{"formula": "Cd3S2Te", "sg": "C2/m", "xc": "DFT (r2SCAN)", "formation energy per atom [eV/atom]": -0.6}
{"formula": "BaSrBiCl", "sg": "P4/mmm", "xc": "DFT-PBEsol", "formation energy per atom [eV/atom]": -1.5}
{"formula": "ZrSeTe", "sg": "P3m1", "xc": "optB88-vdW", "remark": "doubtful: it includes the strain energy of another functional's geometry", "formation energy per atom [eV/atom]": -1.1}
{"formula": "3R-niobium diselenide", "xc": "DFT-PBEsol", "remark": "doubtful: it includes the strain energy of another functional's geometry", "formation energy per atom [eV/atom]": -0.9}
{"formula": "TiCu", "sg": "Amm2", "xc": "MS2", "remark": "doubtful: it includes the strain energy of another functional's geometry", "formation energy per atom [eV/atom]": 0.1, "observed": "TiCu (P4/nmm): formation enthalpy -19.2 kJ/mol (powder, high-temperature calorimetry)"}
{"formula": "GeSSe", "sg": "P3m1", "xc": "MACE-MPA-0+D3(BJ) (machine-learned potential)", "formation energy per atom [eV/atom]": -0.3}
{"formula": "FeCoSi2", "sg": "P21", "xc": "DFT-PBE", "formation energy per atom [eV/atom]": -0.5}
{"formula": "ZrSnS2Se2", "sg": "P2/m", "case": "freestanding sheet, 1 monolayer", "xc": "optB86b-vdW", "remark": "doubtful: it includes the strain energy of another functional's geometry", "formation energy per atom [eV/atom]": -0.9}
{"formula": "Hf2O2STe", "sg": "P21", "xc": "DFT (r2SCAN)", "remark": "doubtful: it includes the strain energy of another functional's geometry", "formation energy per atom [eV/atom]": -2.5}
{"formula": "TiMo3C2N2", "sg": "P3m1", "xc": "MACE-MPA-0 (machine-learned potential)", "formation energy per atom [eV/atom]": -0.4}
{"formula": "NbWS4", "sg": "Cm", "case": "sheet, 1 layer", "xc": "PET-MAD-S 1.6 (machine-learned potential)", "remark": "doubtful: it includes the strain energy of another functional's geometry", "formation energy per atom [eV/atom]": -1.1}
{"formula": "β-MoGe2", "sg": "I4/mmm", "xc": "DFT-PBEsol", "remark": "doubtful: it includes the strain energy of another functional's geometry", "formation energy per atom [eV/atom]": -0.2}
{"formula": "Nb2WO8", "sg": "Cmmm", "xc": "DFT-PBE", "formation energy per atom [eV/atom]": -2.5}
{"formula": "MoSi7C8", "sg": "R3m", "xc": "TPSS", "remark": "doubtful: it includes the strain energy of another functional's geometry", "formation energy per atom [eV/atom]": -0.2}
{"formula": "ZrTiO4", "sg": "I-4m2", "xc": "DFT-PBEsol", "formation energy per atom [eV/atom]": -3.3, "observed": "ZrTiO4 (Pbcn): formation enthalpy -2024.1 kJ/mol, or -3.4964 eV/atom (298 K)"}
{"formula": "CsSc3Au2Te6", "sg": "C2/m", "xc": "DFT (LDA)", "formation energy per atom [eV/atom]": -1.0}